1. strontianite (SrCO3) in Pnma: DFT-LDA elastic constant C33 123 GPa, elastic constant C44 42.6 GPa, elastic constant C66 29.8 GPa
2. monoclinic ZnWO4: optB88-vdW elastic constant C33 277 GPa, elastic constant C44 65.1 GPa, elastic constant C66 24.9 GPa
3. Ti2AlC MAX phase in P63/mmc: BEEF-vdW elastic constant C33 276 GPa, elastic constant C44 112 GPa, elastic constant C66 120 GPa
4. C14 TiCr2: rVV10 elastic constant C33 295 GPa, elastic constant C44 58.7 GPa, elastic constant C66 87.6 GPa
5. CsCl-type TmCd: vdW-DF-cx elastic constant C33 88.6 GPa, elastic constant C44 50.4 GPa, elastic constant C66 50.4 GPa
6. YbTe in Fm-3m: HSEsol elastic constant C33 104 GPa, elastic constant C44 20.5 GPa, elastic constant C66 20.5 GPa
7. BeAl2O4 in Pnma: LAK elastic constant C33 536 GPa, elastic constant C44 152 GPa, elastic constant C66 149 GPa
8. orthorhombic LaGaO3 in Pnma, no. 62: r²SCANh elastic constant C33 346 GPa, elastic constant C44 109 GPa, elastic constant C66 98.5 GPa
9. Ag in Fm-3m: vdW-DF3-opt2 elastic constant C33 128 GPa, elastic constant C44 47.1 GPa, elastic constant C66 47.1 GPa; vs measured: C44 46 GPa (cubic, single crystal, 298 K)
10. GdPdBi in F-43m, no. 216: r²SCAN0 elastic constant C33 147 GPa, elastic constant C44 46.7 GPa, elastic constant C66 46.7 GPa
11. Rh in Fm-3m: SCAN elastic constant C33 469 GPa, elastic constant C44 204 GPa, elastic constant C66 204 GPa; vs measured: C44 184 GPa (single crystal)
12. aluminate sodalite Ca4Al6WO16 in I-43m, no. 217: revPBE elastic constant C33 103 GPa, elastic constant C44 51.2 GPa, elastic constant C66 51.2 GPa
13. CoP3 in Im-3, no. 204: PBE+U elastic constant C33 306 GPa, elastic constant C44 110 GPa, elastic constant C66 110 GPa
14. marcasite-type FeSe2 in Pnnm: rev-vdW-DF2 elastic constant C33 241 GPa, elastic constant C44 71.8 GPa, elastic constant C66 118 GPa
15. rhodochrosite (MnCO3): rVV10 elastic constant C33 121 GPa, elastic constant C44 39.7 GPa, elastic constant C66 57.8 GPa; vs measured: C33 133 GPa (Brillouin scattering), C44 44.5 GPa (Brillouin scattering), C66 66 GPa (Brillouin scattering)
16. otavite (CdCO3) in R-3c: r²SCAN+D4 elastic constant C33 109 GPa, elastic constant C44 37.4 GPa, elastic constant C66 47.1 GPa
17. ZrB12 in Fm-3m, no. 225: r²SCAN+D3 elastic constant C33 457 GPa, elastic constant C44 273 GPa, elastic constant C66 273 GPa; vs measured: C44 265 GPa (low-temperature measurement)
18. LiN3 in C2/m, no. 12: optB88-vdW elastic constant C33 148 GPa, elastic constant C44 1.8 GPa, elastic constant C66 21.7 GPa
19. bixbyite In2O3 in Ia-3, no. 206: AM05 elastic constant C33 237 GPa, elastic constant C44 60.2 GPa, elastic constant C66 60.2 GPa
20. tetragonal MgF2: vdW-DF3-opt2 elastic constant C33 198 GPa, elastic constant C44 53.3 GPa, elastic constant C66 95.3 GPa; vs measured: C33 204.9 GPa (single crystal, 300 K), C44 56.7 GPa (298 K, ultrasonic pulse superposition), C66 96 GPa (single crystal)
21. calcite CaCO3: rev-vdW-DF2 elastic constant C33 86.2 GPa, elastic constant C44 35.0 GPa, elastic constant C66 47.1 GPa; vs measured: C33 84.3 GPa (calcite, single crystal), C44 32.7 GPa (calcite, single crystal, 298 K), C66 43.3 GPa (calcite, single crystal)
22. NbSe3 in P2_1/m, no. 11: MS2 elastic constant C33 84.2 GPa, elastic constant C44 33.0 GPa, elastic constant C66 10.0 GPa
23. CeS in Fm-3m: GGA-PBE elastic constant C33 220 GPa, elastic constant C44 29.9 GPa, elastic constant C66 29.9 GPa
24. rock-salt SrTe in Fm-3m: optB86b-vdW elastic constant C33 87.2 GPa, elastic constant C44 15.0 GPa, elastic constant C66 15.0 GPa
25. ilmenite-type MgTiO3: HSEsol elastic constant C33 295 GPa, elastic constant C44 89.3 GPa, elastic constant C66 104 GPa
26. V2AlC MAX phase in P6_3/mmc, no. 194: BEEF-vdW elastic constant C33 326 GPa, elastic constant C44 150 GPa, elastic constant C66 130 GPa
27. AlB2-type TaB2 in P6/mmm, no. 191: vdW-DF3-opt2 elastic constant C33 444 GPa, elastic constant C44 214 GPa, elastic constant C66 231 GPa
28. Ca3Fe2Si3O12 in Ia-3d: AM05 elastic constant C33 253 GPa, elastic constant C44 74.4 GPa, elastic constant C66 74.4 GPa; vs measured: C44 85 GPa (andradite, garnet, single crystal, 298 K, 96 mol% andradite)
29. cubic BaSnO3: BEEF-vdW elastic constant C33 244 GPa, elastic constant C44 92.0 GPa, elastic constant C66 92.0 GPa
30. delafossite CoPdO2: revPBE+D3 elastic constant C33 540 GPa, elastic constant C44 55.8 GPa, elastic constant C66 99.0 GPa
31. LiLuF4 in I41/a: revPBE elastic constant C33 138 GPa, elastic constant C44 34.4 GPa, elastic constant C66 23.4 GPa
32. HgTe in F-43m, no. 216: RPBE elastic constant C33 38.0 GPa, elastic constant C44 18.1 GPa, elastic constant C66 18.1 GPa; vs measured: C44 21.1 GPa (single crystal)